Simulation summary

PET-OMat-S (machine-learned potential) predicts that UB2C [Pmma] has a V/N of 10.7 Å^3/atom.

DFT (PBEsol) gives tetragonal Zr2CoAu3 [P4mm, #99] a V/N of 17.2 Å^3/atom.

DFT (PBEsol) gives orthorhombic W2Mo2CrC5 [Amm2, #38] (under biaxial strain of -4.5% in the (001) plane) a V/N of 9.2 Å^3/atom.

DFT (PBEsol) gives rhombohedral Fe6InSi [R-3m, #166] a V/N of 11.8 Å^3/atom.

MACE-MPA-0 (machine-learned potential) gives tetragonal CoFeAl [I4mm, #107] a V/N of 12.0 Å^3/atom.

r²SCAN+rVV10 predicts that rhombohedral Sn5Se6 [R-3m, #166] has a V/N of 26.6 Å^3/atom.

DFT (PBEsol) predicts that hexagonal YPt2Sn [P63/mmc, #194] has a V/N of 19.7 Å^3/atom.

DFT (PBEsol) predicts that La3YLu2O9 [P3m1] (-3% biaxial strain in the (10-10) plane) has a V/N of 14.1 Å^3/atom.

DFT (PBEsol) predicts that tetragonal Nb4VRh5 [P4/mmm, #123] has a V/N of 14.9 Å^3/atom.

DFT-LDA predicts that tetragonal RuRh3Al4 [P4/mmm, #123] has a V/N of 12.8 Å^3/atom.

HSE06 hybrid DFT predicts that orthorhombic V4CdO10 [Amm2, #38] has a V/N of 14.8 Å^3/atom.

When NiTi (P-3) is measured, the volume is 13.66 Å³/atom (diffraction). r2SCAN meta-GGA predicts that R-phase NiTi [P-3, #147] has a V/N of 13.3 Å^3/atom.

DFT (PBEsol) gives tetragonal SrLa2Te2F4 [I4/mmm, #139] (uniaxial strain ∥ [001]: +1%) a V/N of 20.6 Å^3/atom.

SOGGA11 gives B4P3Bi [I-42m] a V/N of 13.2 Å^3/atom.

mBEEF predicts that Ca4O3 [R-3m] (at 4 GPa) has a V/N of 16.6 Å^3/atom.

Experiment gives Bi2STe2 (R-3m) a volume of 32.48 Å³/atom (diffraction). rev-vdW-DF2 gives monoclinic Bi2STe2 [Cm, #8] a V/N of 31.1 Å^3/atom.